According to DFT (r2SCAN), HfTiPd2Ge4 (space group P4mm) has a lattice constant a of 3.837 Å, a lattice constant c of 8.902 Å, a density of 9.245 g/cm³, a mean distance to the nearest neighbour of 2.662 Å and a mean distance from Ti to its 12 nearest neighbours of 2.854 Å.
At the hybrid DFT (HSE06) level, Sc2S2Se (space group Immm) shows a lattice constant a of 3.758 Å, a lattice constant b of 5.103 Å, a lattice constant c of 11.89 Å, a density of 3.393 g/cm³, a mean distance to the nearest neighbour of 2.584 Å and a shortest distance between two atoms of 2.556 Å.
At the DFT (r2SCAN) level, Sb replacing Bi in Sr3Bi2 (space group R-3c) (1/12 substitution) shows a lattice constant a of 8.553 Å, a lattice constant c of 21.88 Å, a mean distance from the doped site to its 6 nearest neighbours of 3.325 Å and a change in volume per atom of -0.378 %.
At the DFT (r2SCAN) level, Mg3Y3Au2Ag (space group P-62m) shows a lattice constant a of 7.652 Å, a lattice constant c of 4.056 Å, a density of 6.792 g/cm³, a mean distance to the nearest neighbour of 2.907 Å and a mean distance from Mg to its 12 nearest neighbours of 3.189 Å.
Measurements on Cu2CdSnTe4 (I-42m) find a = 6.198, c = 12.256 Å (stannite, 300 K). At the DFT-PBEsol level, Cu2CdSnTe4 (space group I-42m) shows a lattice constant a of 6.203 Å and a lattice constant c of 12.24 Å.
According to DFT (r2SCAN), Rb replacing K (12-fold site) in K3CrO8 (space group I-42m) (1/6 substitution) has a lattice constant a of 6.758 Å, a lattice constant c of 7.561 Å, a mean distance from the doped site to its 12 nearest neighbours of 2.985 Å and a change in volume per atom of 1.994 %.
At the DFT (r2SCAN) level, Sb replacing Bi in Sc2PBi (space group P63/mmc) (1/8 substitution) shows a lattice constant a of 3.929 Å, a lattice constant c of 13.50 Å, a mean distance from the doped site to its 6 nearest neighbours of 2.953 Å and a change in volume per atom of -0.312 %.
At the DFT (r2SCAN) level, Ga replacing Ag in delafossite AgAlO2 (space group R-3m) (1/7 substitution) shows a lattice constant a of 2.871 Å, a lattice constant c of 18.48 Å, a mean distance from the doped site to its 2 nearest neighbours of 2.168 Å and a change in volume per atom of -0.020 %.
According to DFT (r2SCAN), P replacing Te in HfZrCTe (space group P63mc) (1/8 substitution) has a lattice constant a of 3.526 Å, a lattice constant c of 13.05 Å, a mean distance from the doped site to its 6 nearest neighbours of 2.809 Å and a change in volume per atom of -1.779 %.
According to DFT-PBEsol, Co4Ga3Al (space group P4/mmm) has a lattice constant a of 2.838 Å, a lattice constant c of 11.32 Å, a density of 8.593 g/cm³, a mean distance to the nearest neighbour of 2.453 Å and a shortest distance between two atoms of 2.448 Å.
According to DFT (r2SCAN), Nb substituting for Ag in AgGaTe2 (space group I-42d) (12.5% Nb) has a lattice constant a of 6.335 Å, a lattice constant c of 12.31 Å, a mean distance from the doped site to its 4 nearest neighbours of 2.690 Å and a change in volume per atom of 0.751 %.
According to r2SCAN+D3(BJ), Sn3Ge2S5Se5 (space group P1) has a lattice constant a of 3.656 Å, a lattice constant b of 8.783 Å and a lattice constant c of 11.36 Å.
According to DFT (r2SCAN), Au replacing Cu in kaliochalcite (KH3Cu2S2O10) (1/4 substitution) has a lattice constant a of 9.224 Å, a lattice constant b of 6.392 Å, a lattice constant c of 7.747 Å, a mean distance from the doped site to its 4 nearest neighbours of 2.158 Å and a change in volume per atom of 4.312 %.
At the DFT (r2SCAN) level, TaNi2Al5 (space group I4/mmm) shows a lattice constant a of 3.938 Å and a lattice constant c of 14.17 Å.
According to DFT (r2SCAN), Sb replacing W in wolframite NiWO4 (1/4 substitution) (remark: not the ground state) has a lattice constant a of 4.557 Å, a lattice constant b of 5.629 Å, a lattice constant c of 4.929 Å, a mean distance from the doped site to its 6 nearest neighbours of 2.001 Å and a change in volume per atom of -0.598 %.
According to DFT (r2SCAN), CrRh2Sb (space group I4/mmm) has a lattice constant a of 4.103 Å and a lattice constant c of 7.247 Å.
At the r2SCAN+D3(BJ) level, SnPtSe4 (space group C2/m) shows a lattice constant a of 11.79 Å, a lattice constant b of 3.774 Å and a lattice constant c of 6.506 Å.
According to hybrid DFT (HSE06), RbNaZnS2 (space group C2/c) has a lattice constant a of 8.182 Å, a lattice constant b of 11.72 Å and a lattice constant c of 6.471 Å.
According to hybrid DFT (HSE06), Ge replacing Zn in ZnTa2O6 (space group P42/mnm) (1/4 substitution) has a lattice constant a of 4.764 Å, a lattice constant c of 9.278 Å, a mean distance from the doped site to its 6 nearest neighbours of 2.216 Å and a change in volume per atom of 1.791 %.
According to DFT (r2SCAN), Be replacing Si in Ta2Si (space group I4/mcm) (6.25% Be doping) has a lattice constant a of 6.165 Å, a lattice constant c of 5.031 Å, a mean distance from the doped site to its 10 nearest neighbours of 2.565 Å and a change in volume per atom of -0.484 %.
According to DFT (r2SCAN), Ca2Rh3Zn (space group R-3m) has a lattice constant a of 5.431 Å and a lattice constant c of 12.42 Å.
According to DFT (r2SCAN), Fe6B2Si (space group Immm) has a lattice constant a of 6.646 Å, a lattice constant b of 6.901 Å and a lattice constant c of 7.836 Å.
Experimentally, UMoC2 (Pnma) has a = 5.623, b = 3.248, c = 10.993 Å (orthorhombic UMoC2 type, Pnma setting, powder XRD, on the paper's own axes). At the DFT (r2SCAN) level, UMoC2 (space group Pnma) shows a lattice constant a of 5.627 Å, a lattice constant b of 3.218 Å and a lattice constant c of 11.04 Å.
According to DFT-PBEsol, LaAlGe (space group P-6m2) has a lattice constant a of 4.285 Å and a lattice constant c of 4.302 Å.
According to DFT (r2SCAN), P replacing O in rutile VO2 (space group P42/mnm) (1/16 substitution) has a lattice constant a of 4.850 Å, a lattice constant c of 2.863 Å, a mean distance from the doped site to its 3 nearest neighbours of 2.336 Å and a change in volume per atom of 13.80 %.
According to hybrid DFT (HSE06), FrRuF6 (space group R-3m) has a lattice constant a of 8.232 Å, a lattice constant c of 8.349 Å, a density of 4.454 g/cm³, a mean distance to the nearest neighbour of 2.031 Å and a shortest distance between two atoms of 1.855 Å.
At the DFT (r2SCAN) level, Cl replacing Te in Li8N2Te (space group I41md) (1/4 substitution) shows a lattice constant a of 7.149 Å, a lattice constant c of 10.31 Å and a change in volume per atom of 0.730 %.
According to DFT (r2SCAN), O replacing N (site 3 of 3) in Ga8N3P3Sb2 (space group P1) (1/6 substitution) has a lattice constant a of 3.928 Å, a lattice constant b of 6.989 Å, a lattice constant c of 12.30 Å, a mean distance from the doped site to its 4 nearest neighbours of 2.152 Å and a change in volume per atom of 3.216 %.
According to DFT (r2SCAN), Al substituting for B (site 1 of 3) in Nb2B3 (space group C2/c) (1 in 30) has a lattice constant a of 3.322 Å, a lattice constant b of 19.67 Å, a lattice constant c of 3.150 Å, a mean distance from the doped site to its 3 nearest neighbours of 2.024 Å and a change in volume per atom of 2.046 %.
According to DFT (r2SCAN), Ca replacing Ga in GaN (1/18 substitution) has a lattice constant a of 3.220 Å, a lattice constant c of 5.235 Å, a mean distance from the doped site to its 4 nearest neighbours of 2.243 Å and a change in volume per atom of 2.790 %.
According to DFT (r2SCAN), Ge replacing Mg in MgMoN2 (space group P63/mmc) (1/8 substitution) has a lattice constant a of 2.916 Å, a lattice constant c of 10.64 Å, a mean distance from the doped site to its 6 nearest neighbours of 2.193 Å and a change in volume per atom of 1.491 %.
In experiments on K3YV2O8 (P-3m1), a = 5.889, c = 7.63 Å (293 K, diffraction). According to DFT (r2SCAN), glaserite-type K3YV2O8 has a lattice constant a of 5.922 Å and a lattice constant c of 7.526 Å.